DFT results

| crystal | symmetry | case | measured | method | remark | result |
|---|---|---|---|---|---|---|
| Zn2SnGeO6 | R3, rhombohedral | +0.75% biaxial strain in the (0001) plane | - | HSE06@PBE | - | calculated energy gap 3.57 eV |
| PbSi3C4 | Cm, monoclinic | - | - | GGA-PBEsol | without LO-TO splitting | top zone-centre optical mode 845 cm^-1 |
| V3Fe3Co2 | P-4m2 | +0.5% biaxial strain in the (001) plane | - | GGA-PBEsol | - | electronic DOS in a window of about ±0.2 eV centered on the Fermi energy 0.877 states/eV per atom; near-EF spin polarization 6.50 %; largest atomic spin magnetic moment 2.274 μ_B; total energy per atom referenced to zero strain 0.489 meV per atom; avg. in-plane stress (+ = tension) 1.594 GPa |
| Ge3Si | P3m1 | +1.5% biaxial strain in the (0001) plane | - | PET-OMat-S (machine-learned potential) | - | mean atomic volume 23.5 Å³/atom |
| Sc4InN5 | R-3m, rhombohedral | - | - | GGA-PBEsol | - | ΔEf -1.65 eV per atom |
| Pb6SeS5 | C2/m | -0.75% biaxial strain in the (010) plane | - | GGA-PBE | doubtful | reciprocal of the direction-averaged inverse hole effective mass 0.141 m₀ |
| FeAlF5 | Immm, orthorhombic | - | - | GGA-PBEsol | - | longest Fe–X distance (X = first-shell neighbor) 1.933 angstrom |
| yttrium tantalate | P-4m2, tetragonal | at 3 GPa | YTaO4 (P2/c) at ambient pressure: volume 12.21 Å³/atom (diffraction) | revTPSS | - | mean atomic volume 11.3 Å³/atom |
| GeSiN2O | P21, monoclinic | +2.25% biaxial strain in the (100) plane, other dimensions held | - | GGA-PBE | - | electron band mass 0.40 m₀ |
| cubic STO | - | +1.6% biaxial strain in the (001) plane | unstrained SrTiO3 (cubic perovskite, Pm-3m): highest zone-centre phonon 544 cm⁻¹ (single crystal, 300 K, infrared ellipsometry) | GGA-PBE | without LO-TO splitting | top zone-centre optical mode 508 cm^-1 |
| caesium sulfide | P63/mmc, hexagonal | - | - | HSE06@PBE | - | calculated direct gap Eg,dir 3.187 eV |
| molybdenum dioxide | - | nanosheet, +1% biaxial strain in its plane | - | r²SCAN | - | calculated energy gap 0.79 eV |
| Sn7Si | Cm, monoclinic | +1.5% biaxial strain in the (001) plane | - | GGA-PBEsol | - | cell parameter a 17.01 angstrom; b-axis lattice constant 4.580 angstrom; c-axis lattice parameter 7.780 angstrom; crystal density 5.353 g cm⁻³; average nearest-neighbour interatomic distance 2.732 angstrom; shortest Si–neighbor distance in the first coordination shell 2.652 angstrom |
| Ti2CN | P-6m2, hexagonal | - | - | GGA-PBEsol | - | crystal density 4.465 g cm⁻³; average nearest-neighbour interatomic distance 2.034 angstrom; cell parameter a 3.523 angstrom; c-axis lattice parameter 4.213 angstrom; Ti-site bond length averaged over the 4 nearest neighbours 2.052 angstrom |
| PdAu | R-3m, rhombohedral | -0.5% biaxial strain in the (0001) plane | - | GGA-PBEsol | - | mean atomic volume 15.6 Å³/atom |
| TiMoN2 | P-3m1, trigonal | +0.5% biaxial strain in the (0001) plane | - | r²SCAN | doubtful | electronic DOS in a window of about ±0.2 eV centered on the Fermi energy 0.306 states/eV per atom |
| Ag3NiAl4 | R3, rhombohedral | on the lattice of Pt3NiAl4 | - | GGA-PBEsol | - | average nearest-neighbour interatomic distance 2.492 angstrom; Ag-site bond length averaged over the 13 nearest neighbours 2.767 angstrom |
| SrPbTi2O6 | P4/mmm, tetragonal | -3% biaxial strain in the (001) plane | - | r²SCAN | - | total energy per atom referenced to zero strain 28.43 meV per atom; avg. in-plane stress (+ = tension) -13.02 GPa |
| 2H-niobium disulfide | P63/mmc, hexagonal | - | - | GFN1-xTB (tight binding) | - | lowest zone-center optical phonon frequency (negative if imaginary) -49.67 cm^-1 |
| Ge5SiN8 | Pm, monoclinic | - | - | GGA-PBEsol | - | mean atomic volume 12.0 Å³/atom |
| WNb3 | Pmma, orthorhombic | - | - | GGA-PBEsol | - | crystal density 11.34 g cm⁻³; average nearest-neighbour interatomic distance 2.776 angstrom; cell parameter a 3.218 angstrom; b-axis lattice constant 4.585 angstrom; c-axis lattice parameter 9.184 angstrom; Nb-site bond length averaged over the 8 nearest neighbours 2.810 angstrom |
| Re2Te3S | - | nanosheet, on the lattice of W2Te3S | - | LDA | - | electronic DOS in a window of about ±0.2 eV centered on the Fermi energy 0.407 states/eV per atom |
| Pb2GeGa5 | P3m1 | - | - | PET-MAD-S 1.6 (machine-learned potential) | - | lowest zone-center optical phonon frequency (negative if imaginary) 24.41 cm^-1 |
| fluorite-type lutetium dihydride | Fm-3m, cubic | -0.5% biaxial strain in the (111) plane | unstrained LuH2 (Fm-3m): highest zone-centre phonon 1200 cm⁻¹ (powder, Raman spectroscopy) | CHGNet 0.3.0 (machine-learned potential) | without LO-TO splitting | top zone-centre optical mode 787 cm^-1 |